Computed values

AlAsSe (#11) / MACE-MPA-0+D3(BJ) (machine-learned potential) / volume 25.6 Å³/atom
ZnCr (#129), magnetic configuration: parallel / DFT-LDA / volume 12.1 Å³/atom
TiO2-II (Pbcn) / MS1 / volume 10.4 Å³/atom; vs expt.: TiO2 (P42/mnm): volume 10.38 Å³/atom (diffraction)
Ir5Au (P4/mmm) / LAK / volume 15.3 Å³/atom
Mo2Ti3 (#166) / SOGGA11 / volume 16.7 Å³/atom
ZrTi2Pt3Si3 (P3m1) / r2SCAN meta-GGA / volume 17.6 Å³/atom
211 MAX phase AlTa2C, under an applied pressure of 10 GPa / DFT (PBEsol) / volume 13.5 Å³/atom
Mg4Hg2SeTe5 (#156) / BEEF-vdW / volume 34.6 Å³/atom
2H-WTe2 (P63/mmc) / rev-vdW-DF2 / volume 25.5 Å³/atom
Al2Mg3O6 (#160) / r2SCAN meta-GGA / volume 10.4 Å³/atom
Pb5SrTe6 (#12), (001)-plane biaxial strain: +1.5% / DFT (PBEsol) / volume 34.4 Å³/atom
OsCoYGe2 (#119) / DFT (PBEsol) / volume 16.5 Å³/atom
Hg5MgSe6 (#146) / MACE-MPA-0 (machine-learned potential) / volume 30.4 Å³/atom
MgPb2S2Se (I4mm) / SCAN / volume 25.1 Å³/atom
Pt10AlTiP2 (#139) / r2SCAN meta-GGA / volume 15.1 Å³/atom
SnSe (Imm2) / optB88-vdW / volume 28.8 Å³/atom; vs expt.: SnSe (Fm-3m): volume 27.27 Å³/atom (diffraction)